Computed values

Within r²SCAN, monoclinic BaSn(OH)₆ (barium hexahydroxostannate) in #14 (remark: without LO-TO splitting) is found to have a highest phonon wavenumber at q = 0 (without LO–TO splitting) of 3784 cm^-1. Within r2SCAN+rVV10, monoclinic Ba₃NBr₃ in #12 (remark: has imaginary modes; without LO-TO splitting) is found to have a highest phonon wavenumber at q = 0 (without LO–TO splitting) of 455 cm^-1. tetragonal Ag₂NiVS₄ in #111 was studied in r2SCAN+U (remark: without LO-TO splitting), where its highest phonon wavenumber at q = 0 (without LO–TO splitting) equals 422 cm^-1. As measured, AlAs (zinc blende, F-43m) has a highest zone-centre phonon of 363 cm⁻¹ (Raman). NiAs-type aluminum arsenide in #194 was studied in r²SCAN (remark: without LO-TO splitting), where its highest phonon wavenumber at q = 0 (without LO–TO splitting) equals 410 cm^-1. hexagonal SrCuP in #194 was studied in r²SCAN (remark: without LO-TO splitting), where its highest phonon wavenumber at q = 0 (without LO–TO splitting) equals 263 cm^-1. Within r2SCAN+U+rVV10, monoclinic InGaTiF₆ in #5 (remark: has imaginary modes; without LO-TO splitting) is found to have a highest phonon wavenumber at q = 0 (without LO–TO splitting) of 596 cm^-1. Within r2SCAN+rVV10, orthorhombic PbTm₂Se₄ in #62 (remark: without LO-TO splitting) is found to have a highest phonon wavenumber at q = 0 (without LO–TO splitting) of 214 cm^-1. MnAlO(PO4) in P21/c was studied in r2SCAN+U (remark: without LO-TO splitting), where its highest phonon wavenumber at q = 0 (without LO–TO splitting) equals 1181 cm^-1. monoclinic Y₂NiRhO₆ in #14 was studied in r2SCAN+U (remark: without LO-TO splitting), where its highest phonon wavenumber at q = 0 (without LO–TO splitting) equals 619 cm^-1. Within r²SCAN, Mg3MnN3 in Cmcm (remark: has imaginary modes; without LO-TO splitting) is found to have a highest phonon wavenumber at q = 0 (without LO–TO splitting) of 828 cm^-1. Within r²SCAN, monoclinic Ta₃O₆N in #8 (remark: has imaginary modes; without LO-TO splitting) is found to have a highest phonon wavenumber at q = 0 (without LO–TO splitting) of 1039 cm^-1. Within r²SCAN, tetragonal Ti₃Ni₄Bi₄ in #121 (remark: without LO-TO splitting) is found to have a highest phonon wavenumber at q = 0 (without LO–TO splitting) of 256 cm^-1.